Q: What does HSE06 + SOC give for orthorhombic LiB6C (space group No. 38)?
A: The Seebeck tensor component S_aa at 900 K without doping is -504 μV/K, the intrinsic b-axis thermopower at 900 K is -289 μV/K and the thermopower S (undoped, c direction, 900 K) is -179 μV/K.

Q: What does r2SCAN with HSE06 band edges give for copper-site vanadium in monoclinic Cu2GeSe3 (space group No. 9) (4a site, fractional coordinates 0.01, 0.25, 0.5, growth limit where the defect forms most readily)?
A: The E_form (E_F at midgap) is 1.59 eV.

Q: What does HSE06 + SOC give for tetragonal TaO2 (space group No. 88)?
A: The intrinsic Seebeck coefficient at 600 K with DOS scattering is -851 μV/K.

Task: estimate the r2SCAN meta-GGA result for monoclinic Ag3PdF7 (space group No. 8).
Answer: rms displacement of Ag along the a axis at 298 K 0.127 Å, u_rms(Ag) along b at 298 K 0.172 Å, root-mean-square displacement of silver along the c axis at 298 K 0.145 Å, rms displacement of Pd along the a axis at 298 K 0.103 Å, u_rms(Pd) along b at 298 K 0.103 Å and root-mean-square displacement of palladium along the c axis at 298 K 0.112 Å

Q: What does r2SCAN with HSE06 band edges give for V on Mg's site in Mg2ZnO3 (space group Cmc21) (remark: further charges may be stable)?
A: The (+3/+2) defect level above the top of the valence band is 1.16 eV, the (+3/+2) defect level below the bottom of the conduction band is 3.14 eV, the (+2/+1) defect level above the top of the valence band is 2.11 eV and the (+2/+1) defect level below the bottom of the conduction band is 2.18 eV.

Task: estimate the r2SCAN meta-GGA result for D022 VPd3 (space group I4/mmm).
Answer: root-mean-square displacement of V along one axis at 0 K 0.044 Å and root-mean-square displacement of Pd along one axis at 0 K 0.036 Å

Q: What does HSE06 + SOC give for low-temperature monoclinic BaBiO3 (space group No. 14)?
A: The intrinsic Seebeck coefficient at 300 K with DOS scattering is -949 μV/K.

Task: estimate the r2SCAN meta-GGA result for tetragonal CaAu2GaAl (space group No. 119).
Answer: absolute value of eQV_zz/h at the gold nucleus 119 MHz and highest zero-field quadrupole resonance frequency of the Au nuclei 60.0 MHz

Task: estimate the r2SCAN + SOC result for free holes in monoclinic LuBiO3 (space group No. 15) (remark: The holes are so heavy that they may hop rather than move in bands, which the calculation assumes).
Answer: maximum S²σ/τ at 300 K 12 ×10¹⁰ W/(m K² s), maximum S²σ/τ at 600 K 13 ×10¹⁰ W/(m K² s) and maximum S²σ/τ at 900 K 12 ×10¹⁰ W/(m K² s)

Q: What does r2SCAN + SOC give for tetragonal VPd2Pt9 (space group No. 123)?
A: The μ_orb of Pd (spins ∥ c) is -0.012 μB and the orbital magnetic moment of palladium with spins along the a axis is -0.015 μB.

Q: What does r2SCAN + SOC give for holes in Sb2Te3 (space group P-3m1) (remark: The undoped crystal's own electrons and holes change the coefficient by 10 μV/K or more up to 10¹⁸ per cm³ at 300 K, up to 10¹⁹ at 600 K and up to 10²⁰ at 900 K, and the second set's often at heavier doping and lower temperature too. Those values hang on the gap, and on giving electrons and holes the same relaxation time. r2SCAN usually makes a gap too narrow. HSE06 gives these bands a gap of 0.16 eV)?
A: The highest power factor normalised by the relaxation time at 600 K with a Seebeck coefficient of magnitude no less than 100 microvolts per K is 45 ×10¹⁰ W/(m K² s).

Task: estimate the r2SCAN+rVV10 result for double-layer GaNH3F3 (remark: this method failed a lab check: normal stiffness).
Answer: out-of-plane interlayer stiffness 76.3 GPa/nm

Q: What does r2SCAN+U give for triclinic CaY3Ti4O12 (space group No. 1)?
A: The computed band gap E_g is 0.89 eV.

Q: What does r2SCAN meta-GGA give for the Mössbauer hyperfine parameters of 197Au in orthorhombic Mg5Au2Ga (space group No. 55)?
A: The Au quadrupole splitting is -0.69 mm/s, the zz component of the Au electric-field-gradient tensor in its principal axis system is -5.88 ×10²¹ V/m² and the Au quadrupolar asymmetry parameter η_Q is 0.79.

Q: What does HSE06 + SOC give for holes in GeAsSe (space group C2/m)?
A: The Seebeck coefficient S at T = 600 K and doping concentration 1e+18 cm⁻³ is 600 μV/K, the Seebeck coefficient S at T = 600 K and doping concentration 1e+19 cm⁻³ is 403 μV/K, the Seebeck coefficient S at T = 600 K and doping concentration 1e+20 cm⁻³ is 214 μV/K and the Seebeck coefficient S at T = 600 K and doping concentration 1e+21 cm⁻³ is 71 μV/K.

Q: What does r2SCAN + SOC give for monoclinic BaIn2O4 (space group No. 14)?
A: The undoped electrical conductivity over relaxation time along the best-conducting direction at 900 K is 0.00011 ×10¹⁸ per Ω m s, the electrical conductivity divided by relaxation time (undoped, second-best conducting axis, 900 K) is 8.3e-05 ×10¹⁸ per Ω m s and the undoped σ/τ along the least conducting axis at 900 K is 7.8e-05 ×10¹⁸ per Ω m s.

Task: estimate the HSE06 + SOC result for holes in KH4F5 (space group I41/a) (remark: The holes are so heavy that they may hop rather than move in bands, which the calculation assumes).
Answer: maximum S²σ/τ at 300 K 3.1 ×10¹⁰ W/(m K² s), maximum S²σ/τ at 600 K 2.9 ×10¹⁰ W/(m K² s) and maximum S²σ/τ at 900 K 2.8 ×10¹⁰ W/(m K² s)

Q: What does r2SCAN+rVV10 give for I41md NbP(001) on F-43m GaN(110)?
A: The interfacial dipole is 0.00 eV.

Task: estimate the r2SCAN meta-GGA result for tetragonal TiCo6Al (space group No. 123).
Answer: A^U 3.5

Q: What does r2SCAN meta-GGA give for monoclinic SrAl2O4 (space group No. 4) (remark: signs depend on the cell's orientation)?
A: The Pockels coefficient r43 is 0.16 pm/V.

Task: estimate the GW (G₀W₀@r2SCAN) result for triclinic FeSi4P4 (space group No. 1).
Answer: computed direct band gap 1.65 eV
As measured, it has a smallest direct gap of 1.29 eV (powder, diffuse reflectance).

Q: What does r2SCAN meta-GGA give for monoclinic Y8PtAg2 (space group No. 12)?
A: The N(E_F) is 0.67 per eV per atom and the band value of the electronic specific heat coefficient is 17.4 mJ/(mol K²).

Q: What does r2SCAN+rVV10 with HSE06 band edges give for the cubic PbS(111)/rhombohedral Ca2AsI(0001) interface (remark: this method missed its lab check)?
A: The electron barrier from Ca2AsI into PbS is -1.59 eV.

Q: What does r2SCAN meta-GGA give for Bi2Cu5B4O14 (space group P-1) (at 300 K)?
A: The percentage contribution of four-phonon processes to the scattering of heat-carrying phonons is 11 and the tunnelling contribution as a percentage of thermal conductivity is 15.

Q: What does r2SCAN + SOC give for hexagonal CsMnH3 (space group No. 194)?
A: The μ_orb of Mn (spins ∥ c) is 0.007 μB and the Mn orbital moment for magnetization along [120] is 0.004 μB.

Task: estimate the r2SCAN meta-GGA result for hexagonal GdCo5 (space group No. 191).
Answer: zz component of the Gd electric-field-gradient tensor in its principal axis system 15.8 ×10²¹ V/m², Gd quadrupolar asymmetry parameter η_Q 0.21, absolute value of eQV_zz/h at the gadolinium nucleus 486 MHz and highest zero-field quadrupole resonance frequency of the Gd nuclei 245 MHz

Q: What does r2SCAN with HSE06 band edges give for Cl_O in orthorhombic TiSn3O8 (space group No. 71) (lattice site 8m, (x, y, z) = (0.24, 0, 0.19), growth environment most conducive to this defect) (remark: further charges may be stable)?
A: The energy of formation for net charge +1 with the electron chemical potential at the VBM is -0.56 eV.

Q: What does r2SCAN + SOC give for tetragonal V4MoMn (space group No. 123)?
A: The magnetocrystalline anisotropy constant is -0.039 MJ/m³ and the magneto-crystalline anisotropy energy E_MCA is -0.0065 meV per magnetic atom.

Task: estimate the r2SCAN with HSE06 band edges result for La_Ba in monoclinic BaZn2(AsO4)2 (space group No. 14) (growth conditions most conducive to defect formation).
Answer: energy of formation for net charge +1 with the electron chemical potential at the VBM -2.15 eV and energy of formation for net charge -1 with the electron chemical potential at the VBM 5.96 eV

Task: estimate the r2SCAN meta-GGA result for orthorhombic Sm2UN4 (space group No. 55) (remark: 4f levels left out).
Answer: ΔE_f with SOC -1.799 eV/atom

Task: estimate the r2SCAN+rVV10 shifted to the HSE06 gap result for hexagonal BaSb (space group No. 189).
Answer: linear absorption coefficient (direct transitions, 589 nm) 12 per μm

Task: estimate the r2SCAN+rVV10 result for AuAmBr6 (space group C2/m).
Answer: zz component of the Au electric-field-gradient tensor in its principal axis system -8.33 ×10²¹ V/m², Au quadrupolar asymmetry parameter η_Q 0.50, absolute value of eQV_zz/h at the gold nucleus 110 MHz and highest zero-field quadrupole resonance frequency of the Au nuclei 57.4 MHz